## hexagonal Laves phase Mn2Co3Ge
DFT-r2SCAN results
unit-cell parameter a: 4.769 Å
lattice parameter c: 7.793 Å
calculated density: 7.773 g/cm^3
average nearest-neighbor distance ⟨dNN⟩: 2.468 Å
shortest Mn nearest-neighbour distance: 2.769 Å
maximum first-shell Mn–neighbour separation r_max: 2.960 Å
experiment: a = 4.803, c = 7.739 Å (λ1, MgZn2 type)

## orthorhombic BaAu2VSe4 (barium gold vanadium selenide) (I222), alternating spin-up and spin-down (001) planes
DFT-PBEsol results
unit-cell parameter a: 6.419 Å
b-axis length: 7.795 Å
lattice parameter c: 8.297 Å
calculated density: 7.185 g/cm^3
average nearest-neighbor distance ⟨dNN⟩: 2.499 Å

## Cd3Be2Se4Te (R3m)
DFT-PBEsol results
unit-cell parameter a: 4.061 Å
lattice parameter c: 51.56 Å
calculated density: 5.404 g/cm^3
average nearest-neighbor distance ⟨dNN⟩: 2.455 Å

## orthorhombic Ca2Co2SiN (Immm)
DFT-r2SCAN results
unit-cell parameter a: 3.731 Å
b-axis length: 6.020 Å
lattice parameter c: 8.801 Å
calculated density: 4.034 g/cm^3
average nearest-neighbor distance ⟨dNN⟩: 2.078 Å
shortest Si nearest-neighbour distance: 2.254 Å

## orthorhombic V-W compound V3W (Immm)
DFT-r2SCAN results
unit-cell parameter a: 3.043 Å
b-axis length: 4.307 Å
lattice parameter c: 8.522 Å
calculated density: 10.01 g/cm^3
average nearest-neighbor distance ⟨dNN⟩: 2.613 Å

## cubic Hf-Mn-Ir-Rh compound HfMnIrRh (F-43m)
DFT-r2SCAN results
unit-cell parameter a: 6.316 Å
calculated density: 13.94 g/cm^3
average nearest-neighbor distance ⟨dNN⟩: 2.735 Å

## tetragonal V5RuGe2 (vanadium ruthenium germanide) (P-4m2)
DFT-r2SCAN results
unit-cell parameter a: 4.706 Å
lattice parameter c: 4.758 Å
calculated density: 7.895 g/cm^3
average nearest-neighbor distance ⟨dNN⟩: 2.420 Å

## triclinic C16H8N2 (P-1), under 3 GPa
HSE06+D3 results
unit-cell parameter a: 3.557 Å
b-axis length: 7.995 Å
lattice parameter c: 8.738 Å
calculated density: 1.627 g/cm^3
average nearest-neighbor distance ⟨dNN⟩: 1.166 Å
shortest N nearest-neighbour distance: 1.155 Å
experiment: C16H8N2 (P-1): a = 3.798, b = 8.391, c = 9.099 Å (103 K, X-ray diffraction, on the paper's own axes)

## Al2NP (R3m), at 6 GPa
DFT-r2SCAN results
unit-cell parameter a: 3.400 Å
lattice parameter c: 17.16 Å
calculated density: 2.869 g/cm^3
average nearest-neighbor distance ⟨dNN⟩: 2.000 Å
shortest P nearest-neighbour distance: 2.218 Å
maximum first-shell P–neighbour separation r_max: 2.302 Å

## Y3TiCo8 (R3m)
DFT-PBEsol results
unit-cell parameter a: 4.908 Å
lattice parameter c: 24.03 Å
calculated density: 7.810 g/cm^3
average nearest-neighbor distance ⟨dNN⟩: 2.554 Å

## TiRh2Al5 (Cm), -0.8% uniaxial strain along [001]
DFT-r2SCAN results
unit-cell parameter a: 18.38 Å
b-axis length: 2.961 Å
lattice parameter c: 4.351 Å
calculated density: 5.457 g/cm^3
average nearest-neighbor distance ⟨dNN⟩: 2.549 Å
shortest Ti nearest-neighbour distance: 2.672 Å

## tetragonal Nb3B2 (niobium boride) (P4/mbm)
DFT-r2SCAN results
unit-cell parameter a: 6.206 Å
lattice parameter c: 3.295 Å
calculated density: 7.862 g/cm^3
average nearest-neighbor distance ⟨dNN⟩: 2.228 Å
experiment: a = 6.185, c = 3.28 Å (tetragonal), density = 7.99 g/cm³ (D5a, tetragonal, calculated from lattice constants, X-ray)